Calculated properties

We ran TM on MnGa in No. 63 ([100], [010] shear strain component = +3.6%) and found that its net spin moment is 1.52 μ_B/atom.

We ran DFT (PBEsol) on Al3PAs2 in No. 44 (biaxially strained by -1.5% in the (001) plane) (remark: without LO-TO splitting) and found that its highest Γ-point phonon frequency is 425 cm⁻¹.

When CdAt2 in No. 166 (at 1.5 gigapascals) is calculated with r2SCAN+D3(BJ) (remark: without LO-TO splitting), the highest Γ-point phonon frequency is 127 cm⁻¹.

When Cs4H4TeS3 in No. 8 is calculated with HSE06 hybrid DFT, the formation energy per atom is -0.66 eV atom⁻¹.

When NbRhCo4 in F-43m is calculated with r2SCAN meta-GGA, the electronic density of states near the Fermi level (within about 0.2 eV) is 0.974 states/eV per atom, the spin polarisation in the vicinity of the Fermi level is -55.17 % and the maximum atom-resolved spin moment is 1.911 Bohr magnetons.

We ran DFT (PBEsol) on Y2Co2Cu in No. 71 (in the unit cell of Y2Ir2Cu) and found that its electronic density of states near the Fermi level (within about 0.2 eV) is 0.910 states/eV per atom, its spin polarisation in the vicinity of the Fermi level is -23.30 % and its maximum atom-resolved spin moment is 0.329 Bohr magnetons.

We ran r2SCAN-L on PtGeSe2Te2 in No. 2 and found that its computed VBM–CBM gap is 0.00 eV.

When Ga7Sb5As2 in No. 160 (at 2 gigapascals) is calculated with PBE0+SOC, the computed minimum direct band gap is 0.646 eV.

We ran optPBE-vdW on iron(II) carbodiimide (FeCN2) in No. 187 and found that its volume is 10.4 Å³/atom. As measured, FeCN2 (P63/mmc) has a volume of 10.87 Å³/atom (293 K, diffraction).

We ran MACE-MPA-0 (machine-learned potential) on Mn5Ir in No. 12 (remark: not the ground state) and found that its volume is 12.0 Å³/atom.

When MgNi3S4 in No. 215 ([001], [110] shear strain component = +3%) is calculated with r2SCAN+rVV10, the electronic density of states near the Fermi level (within about 0.2 eV) is 0.779 states/eV per atom, the elastic strain energy is 1.225 meV/atom and the shearing stress is 0.756 GPa.

When Rb2GeF4Br2 in I4/mmm (+1.5% biaxial strain in the (100) plane) is calculated with r2SCAN+rVV10, the volume is 24.6 Å³/atom.